Simulation summary

## intermetallic V4Pd (Fmmm)
r2SCAN results
longest V bond length in the first coordination shell: 3.100 angstrom

## Ba2IrNiZn6 (R-3m), +1% uniaxial strain along [1-100]
r2SCAN results
N(E) within ~0.2 eV of EF: 0.279 states/eV per atom
E(ε) − E(0): 0.272 meV/atom
uniaxial normal stress (compression negative): 0.449 GPa

## MgCoZn4O6 (magnesium cobalt zinc oxide) (P3)
SevenNet-l3i5 (machine-learned potential) results
lowest Γ-point phonon frequency excluding acoustic modes (imaginary reported as negative): 92.40 cm⁻¹

## W2Fe3Si (tungsten iron silicide) (P63/mmc), ↑↑↓
rMS-RPBEl results
remark: doubtful
relative energy ΔE (FM start = 0): 140.4 meV per Fe atom

## Pt5PbP (platinum lead phosphide) (P4/mmm)
PBEsol results
calculated Eg: 0.00 eV

## intermetallic CrPd3 (I4/mmm), pressurized to 10 GPa
PBEsol+DMFT results
maximum dynamically screened moment of a d shell in the paramagnetic state: 4.072 μ_B
maximum instantaneous local moment of a d shell: 4.205 μ_B

## 2H-ScCuO2 (P63/mmc), ε_[0001] = -0.75%, uniaxial
GLLB-SC results
me*: 0.76 m_0

## SnGe3O8 (C2/m), +2% uniaxial strain along [100], other dimensions held
PBEsol results
me*: 0.20 m_0

## Ba2CdP2 (barium cadmium phosphide) (Cmc21)
HLE17 results
calculated min. direct gap: 1.322 eV

## Cd6HgS7 (R3m)
Stillinger-Weber (force field) results
remark: without LO-TO splitting
ω_max(Γ): 382 cm⁻¹

## TlCu2InCl6 (thallium copper indium chloride) (R-3), ε_[11-20] = -0.75%, uniaxial
HSE06 results
calculated min. direct gap: 2.903 eV
E(ε) − E(0): 0.087 meV/atom
uniaxial normal stress (compression negative): -0.133 GPa

## MnB4 (Immm), -2.4% biaxial strain in the (100) plane
PBEsol results
average volume per atom: 6.9 Å³/atom
expt.: unstrained MnB4 (C2/m): volume = 7.33 Å³/atom (diffraction)

## intermetallic Ag5Sn2 (P-1)
PET-MAD-S 1.6 (machine-learned potential) results
remark: without LO-TO splitting
ω_max(Γ): 137 cm⁻¹

## BaS6 (barium sulfide) (C2/c)
HSE12s results
calculated Eg: 1.82 eV

## Fe3GaCd2 (P4/mmm)
r2SCAN results
total magnetic moment per atom: 1.36 Bohr magnetons per atom

## PtGe (P63/mmc)
LDA results
elastic Debye temperature θD: 221.4 K
expt.: PtGe (orthorhombic MnP-type, Pnma): Debye temperature = 274 K (ceramic, calorimetric, low-temperature specific heat fit below 6 K)